Calculated properties

Crystal  Space group  System  Theory  Remark  Atomic volume [Å³ per atom]  lab value
BaCd$_{2}$AuZn  I4mm, #107  -  PET-MAD-S 1.6 (machine-learned potential)  -  25.2  -
LuSF  P4/nmm  -  GAM  -  16.2  LuSF (R-3m): volume = 18.72 Å³/atom (diffraction)
Ir$_{2}$AgZn$_{3}$  Cmmm, #65  -  DFT (LDA)  -  13.4  -
B2 PdIn  -  -1% equibiaxial strain in (111)  DFT-PBEsol  -  16.9  -
LaNi$_{2}$SbAs  Cmcm, #63  -  PET-OMat-S (machine-learned potential)  -  19.1  -
AlB$_{2}$PAs$_{2}$  Imm2, #44  +1% axial strain in the [010] direction  DFT-PBEsol  -  15.8  -
Zn$_{6}$S$_{2}$TeSe$_{3}$  P1, #1  -1.5% axial strain in the [001] direction  Stillinger-Weber (force field)  -  22.7  -
ScWN$_{3}$  R3c, #161  -  SevenNet-0 (machine-learned potential)  -  11.6  -
Gd3ScO  Pm-3m  at 3 GPa  hybrid DFT (HSE06)  not the ground state  23.7  -
Ta$_{2}$ZrMoP$_{4}$  P3m1, #156  -  vdW-DF3-opt1  -  16.0  -
Li$_{2}$Mg  Cmcm, #63  -  DFT-PBEsol  -  20.2  -
LiNbO3-type LiTaO$_{3}$  -  +3% equibiaxial strain in (0001)  DFT (r2SCAN)  -  11.0  unstrained LiTaO3 (R3c): volume = 10.57 Å³/atom (293 K, diffraction)
AlB$_{7}$N$_{8}$  P3m1, #156  -1% equibiaxial strain in (0001)  DFT (r2SCAN)  -  6.3  -
PdP2O6  Pmna  -  r²SCANh  -  13.6  volume = 13.41 Å³/atom (diffraction)
NbRh$_{2}$Zn  Fmmm, #69  -  MS1  -  14.4  -
4H-ZnS  -  +0.5% axial strain in the [0001] direction  DFT (r2SCAN)  -  19.6  unstrained ZnS (4-layer polytype, P63mc): volume = 19.81 Å³/atom (diffraction)
LiTiPdGa  F-43m  -  BEEF-vdW  -  14.6  -
CdHg$_{5}$S$_{4}$Se$_{2}$  P1, #1  -  PET-OMat-S+D3(BJ) (machine-learned potential)  -  24.3  -
CaSnSSe  Pmm2, #25  -  hybrid DFT (HSE06)  -  25.8  -
BaLa$_{2}$Co  R3m, #160  -  BEEF-vdW  -  37.4  -
Hf$_{10}$ZnCd  I4/mmm, #139  -  DFT-PBEsol  -  20.8  -
BaSI  C2/m  -  DFT (r2SCAN)  -  37.2  -
Mn$_{5}$Al$_{3}$  Im-3m, #229  -  DFT (r2SCAN)  -  14.2  -
Hg$_{2}$SiSeS$_{3}$  P1, #1  -  DFT-PBEsol  -  23.3  -
WB$_{2}$  Cmmm, #65  -  DFT (r2SCAN)  -  8.7  WB2 (P6/mmm): volume = 8.03 Å³/atom (diffraction)
WCrMo  Fmm2, #42  -  DFT-PBEsol  -  14.1  -
Sc$_{3}$CuAl$_{2}$  P4/mmm, #123  -  DFT-PBEsol  -  18.2  -
magnesite (MgCO$_{3}$)  -  -1.5% equibiaxial strain in (0001)  DFT-PBEsol  -  9.1  unstrained MgCO3 (R-3c): volume = 9.31 Å³/atom (diffraction)
Zr4PdAu  Cmmm  -  SevenNet-l3i5 (machine-learned potential)  -  20.9  -
Zn2SSe  R3m  -  DFT-PBEsol  -  20.7  -
RbCd$_{2}$BO$_{3}$Cl$_{2}$  R32, #155  -  r²SCAN+D3(BJ)  -  25.0  -
M'-YTaO$_{4}$  -  -0.5% equibiaxial strain in (010)  DFT-PBEsol  -  12.0  unstrained YTaO4 (P2/c): volume = 12.22 Å³/atom (diffraction)